1. CoNi2Si6 [Immm], +0.75% (001) biaxial strain: DFT (PBEsol) density of states at the Fermi level 0.148 states/eV per atom, energy relative to the unstrained cell 1.377 meV/atom, mean in-plane stress, positive in tension 2.362 GPa
2. WP [P-6m2]: DFT (PBE) lowest optical phonon at the zone centre (negative if imaginary) 388.9 cm⁻¹
3. AgCuAl2 [R3m], +2% biaxial (11-20) strain at constant perpendicular cell length: DFT (PBE) density of states within about 0.2 eV of the Fermi level 0.308 states/eV per atom, energy relative to the unstrained cell 8.250 meV/atom, mean in-plane stress, positive in tension 4.069 GPa
4. CdZnS2 [P3m1]: hybrid DFT (HSE06) calculated band gap 2.42 eV
5. Cs2PtC2 [P-3m1]: DFT (PBEsol) lattice constant a 5.598 Å, lattice constant c 5.198 Å, density 5.707 g/cm³, mean distance to the nearest neighbour 2.214 Å, shortest distance from Cs to its first shell of neighbours 3.279 Å, longest distance from Cs to its first shell of neighbours 3.712 Å; vs experimental value: a = 5.63, c = 5.229 Å (diffraction)
6. CoIrRu2CuAl5 [Pm]: revTPSS density of states within about 0.2 eV of the Fermi level 0.286 states/eV per atom, spin polarisation near the Fermi level 0.94 %, largest spin moment on one atom 0.372 μB
7. SnBi2Te4, 2D sheet: DFT (PBEsol) lowest optical phonon at the zone centre (negative if imaginary) 25.23 cm⁻¹
8. MnPt2Ni9 [P4/mmm]: DFT (PBEsol) density of states within about 0.4 eV of the Fermi level 1.346 states/eV per atom, spin polarisation near the Fermi level -34.71 %, largest spin moment on one atom 3.184 μB